At the r2SCAN+rVV10 level, SbTe$_{2}$ (P2$_{1}$/c, monoclinic) shows a volume per atom of 34.0 A^3/atom.

At the DFT-r2SCAN level, Sc23VO32 (P4/mmm) shows a mass density of 4.15 g/cm³, a signed distance to the hull of all other phases (positive above) of 251 meV per atom, an atomization energy per atom of 6.78 eV per atom and an electronic density of states at the Fermi level N(E$_{F}$) of 0.17 per eV per atom.

At the DFT-r2SCAN level, a (201)-oriented surface of rutile chromium dioxide (P4$_{2}$/mnm, tetragonal) shows a work function of 6.32 eV.

According to DFT-r2SCAN, Mg$_{3}$MoO$_{6}$ (R$\bar{3}$, rhombohedral) has a total magnetic moment per atom of 0.00 μB per atom.

At the DFT-r2SCAN level, a (001)-oriented surface of Fe$_{3}$Ni (P4/mmm, tetragonal) shows a surface energy σ of 2.51 J/m^2.

At the r2SCAN+rVV10 level, the (001) surface of (BF3)(CF4)2(ClO2F) (P1) shows a surface energy σ of 0.08 J/m^2.

At the DFT-r2SCAN level, a (111)-oriented surface of PtSi$_{2}$ (Fm$\bar{3}$m, cubic) shows a work function of 4.46 eV.

According to DFT-r2SCAN, Sr2Mg2Ge3 (Cmcm) has a minimum plasma frequency over all directions of 1.05 eV, a highest Drude plasma frequency along any direction of 2.25 eV, an a-axis plasma energy ħω_p of 2.25 eV, a b-axis plasma energy ħω_p of 1.05 eV, an ω$_{p}$ (E ∥ c) of 1.38 eV and an RMS Fermi velocity v$_{F}$,rms of 3.35 10⁵ m/s.

At the DFT-HSE06 level, HSSc (I4$_{1}$md, tetragonal) shows a calculated direct band gap of 2.85 eV.

According to r2SCANh, Mg$_{2}$O$_{8}$Ti$_{3}$ (P31c, trigonal) has a total magnetic moment per atom of 0.00 μB per atom.

At the r2SCAN+rVV10 level, a (101)-oriented surface of AuSr$_{2}$Te (Cmcm, orthorhombic) shows a work function of 2.66 eV.

At the DFT-r2SCAN level, Cu$_{4}$Ge (I4/m, tetragonal) shows a bulk elastic modulus of 148 GPa.

At the r2SCAN+rVV10 level, Bi2Sb2Te (R-3m) shows a total magnetic moment per atom of 0.00 μB per atom.

According to DFT-r2SCAN, GaGeLiO$_{4}$ (P4$_{1}$22, tetragonal) has a bulk elastic modulus of 171 GPa.

According to ensemble Monte Carlo (on r2SCAN's valleys corrected by HSE06), Li$_{2}$O$_{6}$PbTe (R3, rhombohedral) (bands: hse06, direction: fastest, kelvin: 300, field: 100, length: 50) has an electron v$_{d}$,max of 1.92 10⁷ cm/s, an electric field to reach 90% of the maximum electron drift velocity of 380 kV/cm, an electron drift velocity under an applied field of 100 kV/cm of 0.86 10⁷ cm/s, an average carrier energy for electrons under a 100 kV/cm applied field of 0.054 eV, an electron v$_{avg}$ from x = 0 to 50 nm under an applied field of 100 kV/cm of 0.82 10⁷ cm/s and a Monte Carlo electron mobility along the field of 130 cm² V⁻¹ s⁻¹.

According to DFT-r2SCAN, a (0001)-oriented surface of B$_{4}$MgTi (P6/mmm, hexagonal) has a work function of 3.55 eV.

At the DFT-r2SCAN level, YCrS3 (Pnma) shows a DOS effective mass of electrons m$_{de}$ of 0.56 m₀, a hole DOS mass of 0.68 m₀, a minimum energy separation to the next conduction band for states near the CBM of 0.37 eV, an electron effective mass in the lightest direction of 0.36 m₀, a heaviest principal electron mass of 0.87 m₀ and an absolute CBM offset between spin channels of 0.00 eV.

According to r2SCAN+rVV10, a (10$\bar{1}$1)-oriented surface of trifluorosulfonium tetrafluoroborate (P3$_{1}$, trigonal) (remark: perhaps lowered by a distortion) has a surface energy σ of 0.34 J/m^2.

According to DFT-r2SCAN, BaSb$_{2}$Sn$_{2}$ (R$\bar{3}$m, rhombohedral) has a mass density of 5.89 g/cm³, a signed distance to the hull of all other phases (positive above) of 12 meV per atom and an electronic density of states at the Fermi level N(E$_{F}$) of 0.01 per eV per atom.

According to Boltzmann equation in r2SCAN, with Ir's mass set to 102.9, Al$_{2}$Ir$_{2}$Ru$_{2}$TiZr (P$\bar{4}$m2, tetragonal) (temperature: 300, mass of: Ir, mass: 102.9) has a directionally averaged κ$_{L}$ at 300 K from the r2SCAN phonon BTE with one element's mass altered of 22.25 W/m-K, a maximum directional κ$_{L}$ at 300 K from the r2SCAN phonon Boltzmann transport equation with one element's mass modified of 22.47 W/m-K, a r2SCAN BTE phonon thermal conductivity κ$_{ph}$ in the direction of poorest heat conduction at 300 K, with one element assigned a different mass of 22.15 W/m-K, a ratio of maximum to minimum directional lattice thermal conductivity at 300 K from the Boltzmann transport equation with r2SCAN and an altered atomic mass for one element of 1.01, a mean phonon thermal conductivity of the isotopically pure crystal at 300 K from the Boltzmann transport equation in r2SCAN, with the mass of one element altered of 24.51 W/m-K and an average frequency-normalised phonon broadening at 300 K from Boltzmann transport in r2SCAN with a modified mass for one element of 0.30 %.

According to PBEsol, from the Fermi surface, LaSTe$_{2}$ (Cmcm, orthorhombic) has an average plasma frequency ω$_{p}$ of 6.47 eV.

According to DFT-r2SCAN, Ba$_{3}$O$_{2}$Rb (Cmcm, orthorhombic) has a minimum ħω_p over polarizations of 1.09 eV, an E$_{p}$,mid/E$_{p}$,max of the three principal plasma energies of 0.88, a solar absorption efficiency of a flat surface of 52 %, a T$_{vis}$ (daylight, 10 nm thick film) of 92 %, a LSPR quality factor −ε′/ε″ (λ = 633 nm) of 1.03 and a 633 nm reflectivity of 44 %.

At the DFT-r2SCAN level, ThPt2B2C (I4/mmm) shows a bulk elastic modulus of 230 GPa.

At the r2SCAN+rVV10 level, a (010)-oriented surface of As$_{3}$CuRb$_{2}$SiZn (Pm, monoclinic) (remark: may be polar) shows a surface energy σ of 0.66 J/m^2.

At the r2SCAN+rVV10 level, CsRbInSb2 (Pnma) (temperature: 300) shows a c-axis lattice thermal conductivity at 300 K from the Boltzmann transport equation with r2SCAN of 0.19 W/m-K.

According to DFT-r2SCAN, a (10$\bar{1}$)-oriented surface of Ca$_{3}$LiNi$_{8}$O$_{16}$ (P1, triclinic) has a surface energy σ of 1.44 J/m^2.

According to DFT-HSE06, B$_{4}$F$_{4}$H$_{16}$P$_{4}$ (P2$_{1}$/m, monoclinic) has a calculated direct band gap of 6.80 eV.

According to r2SCAN, at 300 K with vibrations, magnesium orthosilicate (Fd$\bar{3}$m, cubic) has a phonon-corrected volume V at 300 K from the r2SCAN meta-GGA of 9.47 A^3/atom. In the lab, it shows a volume of 9.36 Å³/atom (diffraction).

At the DFT-r2SCAN level, a (112)-oriented surface of B$_{4}$CrFeNi$_{2}$ (Pmm2, orthorhombic) shows a surface energy σ of 2.45 J/m^2.

At the r2SCAN+U with the gap of HSE06, with independent particles level, O$_{11}$Ti$_{3}$V$_{2}$ (C2/c, monoclinic) shows an extinction coefficient κ of the film at a wavelength of 248 nm of 1.55 and a film n at 248 nm of 3.03.

At the r2SCAN+rVV10 level, body-centered cubic ruthenium (without spin polarization) shows a mass density of 12.14 g/cm³, an atomization energy per atom of 6.00 eV per atom and an electronic density of states at the Fermi level N(E$_{F}$) of 1.811 per eV per atom. When Ru (P63/mmc) is measured, the cohesive energy is 640 kJ/mol (enthalpy of atomization). When Ru (cph, P63/mmc) is measured, the density is 12.45 g/cm³ (293 K).

According to r2SCAN+rVV10, CdHg$_{2}$MgSe$_{4}$ (I$\bar{4}$2m, tetragonal) has an elastic shear modulus of 14 GPa and an E-modulus of 38 GPa.